formula; space group; case; theory; remark; result; observed
Mo2Si; No. 140; -; DFT-r2SCAN; -; B_0 260 GPa; -
CaLaNiFeO6; Pc; (111) surface; DFT-r2SCAN; may be polar; surface energy per unit area 1.25 J/m^2; -
wurtzite AlN; P63mc; -; r2SCAN+rVV10; -; "ρ 3.28 g/cm³; formation energy with respect to competing phases -1654 meV per atom; atomisation energy per atom 5.95 eV/atom"; density = 3.2 g/cm³ (theoretical density), cohesive energy = 267 kcal/mol (four-coordinate structure)
PdAuO2; No. 12; -; r2SCAN+rVV10; -; formation enthalpy -0.36 eV/atom; -
Ag2In2SeS3; No. 5; (001)-oriented surface; r2SCAN+rVV10; -; surface energy per unit area 0.52 J/m^2; -
Na2Zn2O3; No. 96; -; DFT-HSE06; -; computed E_gap 2.94 eV; -
LaRh2B2C; No. 139; -; DFT-r2SCAN; -; B_0 198 GPa; -
lead monotelluride (PbTe); No. 194; (11-23)-oriented surface; r2SCAN+rVV10; -; surface energy per unit area 0.41 J/m^2; -
PtC8S4F12; No. 14; (12-2)-oriented surface; r2SCAN+D4; -; surface energy per unit area 0.09 J/m^2; -
La4AuTe3; No. 65; -; r2SCAN+rVV10; -; "ρ 7.14 g/cm³; formation energy with respect to competing phases 22 meV per atom; atomisation energy per atom 5.08 eV/atom; DOS(E_F) 0.70 per eV per atom"; -
CaIrO3-type Al2O3; Cmcm; -; DFT-r2SCAN; -; magnetization M 0.00 Bohr magnetons per atom; -
FeCo4Ni7; P-1; (122) surface; DFT-r2SCAN; -; surface energy per unit area 2.24 J/m^2; -
Mn5Co6Ga; No. 65; -; PBEsol+DMFT at 600 K with a fixed double counting, paramagnetic; -; "DMFT bandgap E_g in the PM phase 0.0 eV; maximum instantaneous local moment along a single axis (DMFT) 3.50 μB; largest long-time local moment (z component, paramagnetic DMFT) 3.30 μB"; -
monoclinic manganese(II) metavanadate; -; -; r2SCAN+U+rVV10; -; "ρ 4.22 g/cm³; formation energy with respect to competing phases -30 meV per atom"; -
Ta3S2; No. 139; -; PBEsol+DMFT at 600 K with a fixed double counting, paramagnetic; -; "DMFT bandgap E_g in the PM phase 0.0 eV; correlation-induced mass enhancement calculated with DMFT 1.07; DMFT Sommerfeld coefficient per mole of formula units 4.9 mJ/(mol K²); instantaneous on-site magnetic moment m_inst (DMFT) 1.651 μB; local magnetic moment at long times in dynamical mean-field theory 0.03 μB"; -
orthorhombic distrontium silicide; -; -; DFT-r2SCAN; -; V/N 33.4 A^3/atom; volume = 33.35 Å³/atom (diffraction)
titanium carbosilicide MAX phase; -; -; the RPA on formation and cohesion (on r2SCAN's orbitals); -; cohesive energy E_coh from ACFDT-RPA 6.27 eV/atom; -
YRuO3; Pnma; (210) surface; DFT-r2SCAN; -; surface energy per unit area 1.64 J/m^2; -
MgMo3S4; No. 2; (010)-oriented surface; r2SCAN+rVV10; -; surface energy per unit area 0.55 J/m^2; -
barium metaantimonate (BaSb2O6); No. 162; -; DFT-r2SCAN; -; magnetization M 0.00 Bohr magnetons per atom; -
YCo4B; No. 191; -; DFT-PBEsol; -; "ρ 7.84 g/cm³; formation energy with respect to competing phases 18 meV per atom; DOS(E_F) 1.28 per eV per atom"; -
CaNi2Ge2; No. 139; -; DFT-PBEsol; -; "ρ 6.25 g/cm³; DOS(E_F) 0.61 per eV per atom"; -
Ca2SnGe2; No. 127; -; r2SCAN+rVV10; -; "modulus of elasticity in shear 30.7 GPa; elastic modulus 77 GPa"; -
Li2SiS3; No. 36; -; diffusion Monte Carlo on cohesion (with LDA's fixed nodes); -; diffusion Monte Carlo cohesive energy 4.03 eV/atom; -
BaIr2In3; No. 63; (100)-oriented surface; r2SCAN+rVV10; -; work function Φ 2.73 eV; -
sodium magnesium trifluoride (NaMgF3); No. 221; -; r2SCAN+rVV10; -; V/N 11.6 A^3/atom; NaMgF3 (Pnma): volume = 11.20 Å³/atom (175 K, diffraction)
AgCd2GaS4; No. 31; -; r2SCAN+rVV10; -; "modulus of elasticity in shear 18 GPa; elastic modulus 48 GPa"; -
rhombohedral Cu9S5; -; -; DFT-r2SCAN; -; formation enthalpy -0.17 eV/atom; -
Pr5Sn3; No. 193; (0001)-oriented surface; DFT-r2SCAN; -; surface energy per unit area 0.83 J/m^2; -
HfNb2Mo; No. 216; (311)-oriented surface; DFT-r2SCAN; -; surface energy per unit area 2.30 J/m^2; -
Sr3Al2As4; No. 15; -; r2SCAN+rVV10; -; "modulus of elasticity in shear 31 GPa; elastic modulus 77 GPa"; -
OsSbS; No. 14; -; r2SCAN+rVV10; -; formation enthalpy -0.35 eV/atom; -